Calculated properties

In the lab, LaCoO3 (R-3c) shows a Young's modulus of 83 GPa (ceramic) and a Poisson's ratio of 0.32 (powder, impulse excitation). orthorhombic lanthanum cobaltite in Imma was studied in DFT (PBEsol), where its density of states within about 0.2 eV of the Fermi energy equals 0.732 states/eV per atom, its electron spin polarization in an energy window around E_F equals -58.29 %, its Hill-averaged shear modulus G_H equals 62.38 GPa, its E_VRH equals 165.4 GPa, its largest on-site spin moment equals 0.937 μB and its ν (Hill average) equals 0.326. Within SOGGA, Fe2Co2Pd3 in R3m (+2.4% biaxial strain in the (0001) plane) is found to have a density of states within about 0.2 eV of the Fermi energy of 0.988 states/eV per atom, an electron spin polarization in an energy window around E_F of -64.42 % and a largest on-site spin moment of 2.865 μB. Within r2SCAN+rVV10, tetragonal Sc2FeAlC in P4/mmm is found to have a density of states within about 0.2 eV of the Fermi energy of 0.495 states/eV per atom. CrB-type yttrium monosilicide (+2.25% shear deformation between [001] and [010]) was studied in DFT (PBEsol), where its density of states within about 0.2 eV of the Fermi energy equals 0.530 states/eV per atom, its mean magnitude of the group velocity on the Fermi surface equals 4.260 10⁵ m/s, its strain energy equals 1.747 meV per atom and its tangential stress equals 1.152 GPa. Within LDA (VWN), orthorhombic Cu6SiGe in Pmm2 (under uniaxial strain of -2% in the [100] direction) is found to have a density of states within about 0.2 eV of the Fermi energy of 0.274 states/eV per atom. Within HSE06 hybrid DFT, Ti4Zr4CN in C2/m is found to have a density of states within about 0.2 eV of the Fermi energy of 0.697 states/eV per atom. Within r2SCAN meta-GGA, hexagonal Hf4MgC2As in P-6m2 (+1.6% [0001] uniaxial strain, lateral dimensions fixed) is found to have a density of states within about 0.2 eV of the Fermi energy of 0.507 states/eV per atom, a strain energy of 2.907 meV per atom and a σ (uniaxial, tension positive) of 3.363 GPa. Pd5In in Cmmm (+3.6% shear strain between [010] and [100]) was studied in DFT (PBEsol), where its density of states within about 0.2 eV of the Fermi energy equals 0.907 states/eV per atom, its strain energy equals 5.403 meV per atom and its tangential stress equals 3.143 GPa. cubic Cu7Tl in Fm-3m was studied in HSE06 hybrid DFT, where its density of states within about 0.2 eV of the Fermi energy equals 0.169 states/eV per atom. TaW6Co in P4/mmm (on the lattice of TaW6Mo) was studied in HSE12s, where its density of states within about 0.2 eV of the Fermi energy equals 0.374 states/eV per atom, its electron spin polarization in an energy window around E_F equals 11.72 % and its largest on-site spin moment equals 2.186 μB. cubic lanthanum dicarbide in Fm-3m (at the lattice parameters of LaN2) was studied in DFT (PBEsol), where its density of states within about 0.2 eV of the Fermi energy equals 0.862 states/eV per atom and its mean magnitude of the group velocity on the Fermi surface equals 5.166 10⁵ m/s. NiGe in P63/mmc was studied in r2SCAN meta-GGA, where its density of states within about 0.2 eV of the Fermi energy equals 0.458 states/eV per atom, its mean magnitude of the group velocity on the Fermi surface equals 7.089 10⁵ m/s and its relative energy vs. the P213 polymorph equals -146.3 meV per atom. MoRu3Ge4 in R3 was studied in DFT-LDA, where its density of states within about 0.2 eV of the Fermi energy equals 0.733 states/eV per atom. trigonal BaLaPd2As2 in P-3m1 was studied in r2SCAN meta-GGA, where its density of states within about 0.2 eV of the Fermi energy equals 0.258 states/eV per atom. Within vdW-DF2, Sc2Rh6B in Fm-3m is found to have a density of states within about 0.2 eV of the Fermi energy of 0.680 states/eV per atom. hexagonal Fe3Sn2Ge in P6/mmm (120-degree spin ordering) was studied in DFT (PBEsol) (remark: doubtful), where its density of states within about 0.2 eV of the Fermi energy equals 1.214 states/eV per atom. Within DFT (PBEsol), orthorhombic Ta5Rh in Cmmm (under uniaxial strain of +2% in the [100] direction) (remark: doubtful: the average over energy may be far from the value at the Fermi level itself, and can even change the other way) is found to have a density of states within about 0.2 eV of the Fermi energy of 0.699 states/eV per atom. Within PBEsol+D3(BJ), L12 TiPt3 (under uniaxial strain of -3% in the [110] direction) (remark: doubtful) is found to have a density of states within about 0.2 eV of the Fermi energy of 0.466 states/eV per atom. Within r2SCAN meta-GGA, orthorhombic tungsten tetraboride in Immm (+3.38% shear deformation between [100] and [010]) is found to have a density of states within about 0.2 eV of the Fermi energy of 0.079 states/eV per atom, a strain energy of 9.508 meV per atom and a tangential stress of 10.53 GPa. Within DFT-LDA, monoclinic TiCo5 in Cm is found to have a density of states within about 0.2 eV of the Fermi energy of 1.101 states/eV per atom, an electron spin polarization in an energy window around E_F of -20.18 % and a largest on-site spin moment of 1.058 μB. Within N12, cubic VNiCoGa in F-43m (at the lattice parameters of VIrCoGa) is found to have a density of states within about 0.2 eV of the Fermi energy of 1.240 states/eV per atom, a mean magnitude of the group velocity on the Fermi surface of 1.599 10⁵ m/s, an electron spin polarization in an energy window around E_F of -29.62 % and a largest on-site spin moment of 0.598 μB. Within TM, Au2InSn in P4/mmm (on the lattice of Au2AgSn) is found to have a density of states within about 0.2 eV of the Fermi energy of 0.402 states/eV per atom. AuGaSTe in R3m (on the lattice of InGaSTe) was studied in rev-vdW-DF2, where its density of states within about 0.2 eV of the Fermi energy equals 0.489 states/eV per atom and its mean magnitude of the group velocity on the Fermi surface equals 4.536 10⁵ m/s. orthorhombic Zr2TiBi in Cmcm (under uniaxial strain of -0.75% in the [001] direction) was studied in DFT (PBEsol), where its density of states within about 0.2 eV of the Fermi energy equals 1.107 states/eV per atom, its strain energy equals 0.265 meV per atom and its σ (uniaxial, tension positive) equals -0.430 GPa.